compound & space group & system & method & remark & result & measured \\
\hline
monoclinic Ca2 Ge3 Pt9 & C2/c, no. 15 & - & DFT (r2SCAN) & - & atomic volume 16.7 A^3/atom & - \\
tetragonal As1 Ba1 Cd1 F1(101) slab & P4/nmm, no. 129 & - & r²SCAN+rVV10 & - & surface formation energy 0.77 J/m2 & - \\
cubic Al7 Cu16 Zr6 & Fm-3m, no. 225 & - & r²SCAN, from the Fermi surface & - & mean free-carrier plasma frequency ωpl 2.07 eV & - \\
orthorhombic RuC4O4 (ruthenium tetracarbonyl) & Ibam, no. 72 & (110) slab & r²SCAN+rVV10 & - & surface formation energy 0.09 J/m2 & - \\
orthorhombic Ca1 Hf23 N12 & Pmm2, no. 25 & - & DFT (PBEsol) & - & net magnetization 0.00 μ_B/atom & - \\
rhombohedral Nb1 S32 Ti15 & R-3m, no. 166 & - & r²SCANh & - & mass density 3.23 g/cm3; formation energy with respect to competing phases 21 meV atom⁻¹ & - \\
A15 Zr3Sn & Pm-3n & - & DFT (r2SCAN) & - & mass density 7.28 g/cm3; formation energy with respect to competing phases 24 meV atom⁻¹; energy of cohesion 5.48 eV per atom; N(EF) 1.00 per eV per atom & - \\
1T-chromium ditelluride & - & - & rev-vdW-DF2 & the magnetic order is undecided & net magnetization 0.81 μ_B/atom & saturation moment per atom = 0.7 μB (magnetisation) \\
cubic Au1 Li2 Sb1 & F-43m, no. 216 & - & r²SCAN+rVV10 & - & rigidity modulus 26 GPa; Young's modulus E 68 GPa & - \\
tetragonal As4 Ga2 Hg1 Sn1 & I-42m, no. 121 & - & HSE06+D3 & - & net magnetization 0.00 μ_B/atom & - \\
CrB-type tantalum monoboride(150) slab & - & - & DFT (r2SCAN) & - & surface formation energy 3.68 J/m2 & - \\
cubic Nb1 Sn1 Ti2 & Fm-3m, no. 225 & - & DFT (r2SCAN) & - & rigidity modulus 43 GPa; Young's modulus E 117 GPa & - \\